ordered In<sub>0.25</sub>Al<sub>0.75</sub>P<sub>0.5</sub>As<sub>0.5</sub> (space group Pmm2, no. 25), biaxially strained by -1.5% in the (010) plane by GFN1-xTB (tight binding) -> mean atomic volume 22.3 Å3/atom
CaCdO<sub>2</sub> (space group P4/mmm, no. 123) by PW91+U -> mean atomic volume 14.9 Å3/atom
ZrSiC<sub>2</sub> (space group P6<sub>3</sub>mc, no. 186) by DFT (PBE) -> mean atomic volume 13.4 Å3/atom
gallium antimonide, [111] axis strained uniaxially by +1.5% by rev-vdW-DF2 -> mean atomic volume 30.4 Å3/atom
Fe<sub>5</sub>Pd<sub>2</sub>PtNi<sub>2</sub> (space group P4mm, no. 99) by PET-OMat-S (machine-learned potential) -> mean atomic volume 12.6 Å3/atom
Ta<sub>4</sub>VCN<sub>4</sub> (space group Cm, no. 8) by PET-MAD-S 1.6 (machine-learned potential) -> mean atomic volume 10.5 Å3/atom
CoZnO<sub>2</sub> (space group Cm, no. 8), biaxially strained by -2% in the (001) plane by rigid-ion Morse (force field) -> mean atomic volume 11.6 Å3/atom
BiCo6InN2 (space group P4/mmm) by DFT (PBEsol) -> mean atomic volume 11.4 Å3/atom
gamma-silicon nitride by revPBE -> mean atomic volume 8.5 Å3/atom [expt.: Si3N4 (P63/m): volume = 10.39 Å³/atom (150 K, diffraction)]
ordered In<sub>0.5</sub>Ga<sub>0.5</sub>N (space group P3m1, no. 156) by GFN1-xTB (tight binding) -> mean atomic volume 14.9 Å3/atom
NbMoTiVSi<sub>4</sub> (space group Pmm2, no. 25), biaxially strained by -2.4% in the (010) plane by DFT (PBEsol) -> mean atomic volume 14.0 Å3/atom
HfRu<sub>2</sub>NiSi<sub>4</sub> (space group Pm, no. 6) by r2SCAN meta-GGA -> mean atomic volume 14.3 Å3/atom
TaNiSi (space group F-43m, no. 216) by DFT (PBEsol) -> mean atomic volume 14.7 Å3/atom
CdSnO2 (space group P21/m) by DFT (PBE) -> mean atomic volume 18.0 Å3/atom
rocksalt hafnium nitride, biaxially strained by +3.6% in the (111) plane by PET-OMat-S (machine-learned potential) -> mean atomic volume 12.1 Å3/atom [expt.: unstrained HfN (Fm-3m): volume = 11.53 Å³/atom (diffraction)]
Rb<sub>2</sub>WCl<sub>6</sub> (space group Fm-3m, no. 225), 1.5 GPa by DFT (PBE) -> mean atomic volume 26.7 Å3/atom [expt.: Rb2WCl6 (Fm-3m) at ambient pressure: volume = 27.42 Å³/atom (293 K, diffraction)]
rocksalt potassium fluoride by r2SCAN meta-GGA -> mean atomic volume 18.7 Å3/atom [expt.: volume = 19.11 Å³/atom (diffraction)]
1T-chromium ditelluride by rVV10 -> mean atomic volume 26.7 Å3/atom
RuPdSi<sub>4</sub> (space group R-3m, no. 166), biaxially strained by -1% in the (0001) plane by DFT (PBE) -> mean atomic volume 15.5 Å3/atom
octalithium silicate (space group P6<sub>3</sub>cm, no. 185) by DFT (PBEsol) -> mean atomic volume 8.9 Å3/atom [expt.: volume = 9.03 Å³/atom (diffraction)]
K<sub>4</sub>CdP<sub>2</sub> (space group R-3m, no. 166), [0001] axis strained uniaxially by +2% by MACE-MPA-0 (machine-learned potential) -> mean atomic volume 36.3 Å3/atom
Li3N (space group P6/mmm), +0.5% biaxial strain in the (0001) plane by DFT (PBEsol) -> mean atomic volume 11.0 Å3/atom [expt.: unstrained Li3N (P6/mmm): volume = 11.36 Å³/atom (diffraction)]
Sc2Ge2Se5 (space group P-3m1) by optB88-vdW -> mean atomic volume 24.1 Å3/atom
AuInSn<sub>2</sub> (space group P4mm, no. 99), biaxially strained by +0.5% in the (001) plane by PET-OMAD-S (machine-learned potential) -> mean atomic volume 23.3 Å3/atom